First-principles data

| Crystal | Space group | System | Method | Remark | Result | experiment |
|---|---|---|---|---|---|---|
| Ga2PAs | Cm | +3% uniaxial strain along [100] | HSE06@PBE | - | theoretical band gap 1.7 eV | unstrained Ga2PAs (alloy, F-43m): band gap = 2.0 eV (300 K) |
| YMoSe₃ | P3m1, No. 156 | -0.75% [112̄0] uniaxial strain | PBE+D3(BJ) | - | density of states within about 0.2 eV of the Fermi level 0.473 states/eV per atom; spin polarisation near the Fermi level 2.14 %; largest spin moment on one atom 1.056 μB; energy relative to the unstrained cell 0.163 meV/atom; uniaxial stress, positive in tension -0.338 GPa | - |
| SnSiO₄ | P2₁/c, No. 14 | - | GW (G0W0 from PBE) | - | theoretical smallest direct gap 4.154 eV | - |
| KAlZr₂O₆ | Amm2, No. 38 | - | r²SCAN | doubtful | hole mass (harmonic mean over directions) 2.607 m_e | - |
| TiPt₂NiSi₄ | Pm, No. 6 | (010) plane strained biaxially by +2%, remaining dimensions unchanged | GGA-PBE | - | density of states within about 0.2 eV of the Fermi level 0.590 states/eV per atom; energy relative to the unstrained cell 12.16 meV/atom; mean in-plane stress, positive in tension 6.226 GPa | - |
| SrAl₂ZrO₆ | I4̄2m, No. 121 | - | AM05 | - | mean electron effective mass 1.26 m_e | - |
| MgZnO2 | Cm | - | mBJ | - | theoretical band gap 3.6 eV | Mg0.5Zn0.5O (alloy): band gap = 4.5 eV (film, metastable solid solution) |
| CsH | Pm3̄m, No. 221 | - | GGA-PBEsol | - | Poisson's ratio (Hill average) 0.186; longitudinal speed of sound in a polycrystal 2.650 km/s; transverse speed of sound in a polycrystal 1.647 km/s; elastic Debye temperature 182.9 K | - |
| Pt₂AgNiSi₄ | Pm, No. 6 | - | r²SCAN | - | theoretical band gap 0.0 eV | - |
| wurtzite InP | P63mc | +1.6% uniaxial strain along [1-100], other dimensions held | HSE06@PBE | - | theoretical band gap 1.3 eV | InP (P63mc): band gap = 1.42 eV (nanostructure, 300 K, photoluminescence) |
| Hf₂ZrSiO₈ | Pmm2, No. 25 | same cell size and shape as Hf₂ZrTiO₈ | DFT-LDA | - | mean distance to the nearest neighbour 1.991 Å; mean distance from the Si site to its 4 nearest neighbours 1.930 Å | - |
| Ta₂GeC | P4̄m2, No. 115 | - | GGA-PBEsol | - | formation energy 0.3 eV/atom | - |
| WAs2 | C2/m | on the lattice of NbAs2 | r²SCAN | - | density of states within about 0.2 eV of the Fermi level 0.430 states/eV per atom | - |
| baddeleyite (ZrO₂) | - | - | rigid-ion Morse (force field) | - | volume 12 Å³/atom | volume = 11.72 Å³/atom (diffraction) |
| chalcostibite CuSbS₂ | - | (001) in-plane biaxial strain of +1.6% | MACE-MPA-0+D3(BJ) (machine-learned potential) | - | volume 21 Å³/atom | unstrained CuSbS2 (Pnma): volume = 20.70 Å³/atom (diffraction) |
| W₃HfS₄Se₄ | P6̄m2, No. 187 | - | GFN1-xTB (tight binding) | - | lowest optical phonon at the zone centre (negative if imaginary) 13.41 cm⁻¹ | - |